Calculated properties

Ni3FeB3 [Cc, monoclinic], +0.8% biaxial strain in the (001) plane
functional: DFT (PBE)
atomic volume: 8.6 Å3/atom

PtRu3 [Pmm2, orthorhombic], +1.6% uniaxial strain along [010]
functional: r2SCAN meta-GGA
atomic volume: 14.0 Å3/atom

Cu3Cl2Br [Immm, orthorhombic]
functional: GFN1-xTB (tight binding)
atomic volume: 17.7 Å3/atom

MgSeO4 [Cmcm, orthorhombic]
functional: SevenNet-l3i5 (machine-learned potential)
atomic volume: 12.8 Å3/atom

WZrS2Se2 [Pm, monoclinic]
functional: GFN1-xTB (tight binding)
remark: doubtful: it relaxed to a cell whose proportions differ from the given one's by over 8%
atomic volume: 20.2 Å3/atom

NiSb [F-43m, cubic]
functional: TPSS
atomic volume: 22.7 Å3/atom
experimental value: NiSb (P63/mmc): volume = 17.22 Å³/atom (diffraction)

Ni3Pd3FeMn [P-4m2, tetragonal]
functional: DFT (PBE)
atomic volume: 13.1 Å3/atom

protoenstatite (MgSiO3), -1.2% biaxial strain in the (001) plane
functional: DFT-LDA
atomic volume: 10.3 Å3/atom
experimental value: unstrained MgSiO3 (Pbcn): volume = 10.76 Å³/atom (298 K, diffraction)

BiSb3Te6 [R3m], -1.2% uniaxial strain along [1-100]
functional: PET-MAD-S 1.6+D3(BJ) (machine-learned potential)
atomic volume: 33.2 Å3/atom

NiO [P42/mnm, tetragonal]
functional: DFT (PBEsol)
atomic volume: 10.8 Å3/atom
experimental value: NiO (Fm-3m): volume = 9.12 Å³/atom (diffraction)

CrZnSi [C2, monoclinic]
functional: SevenNet-l3i5 (machine-learned potential)
atomic volume: 13.2 Å3/atom

Ru4GeSi3 [R3]
functional: DFT-LDA
atomic volume: 13.0 Å3/atom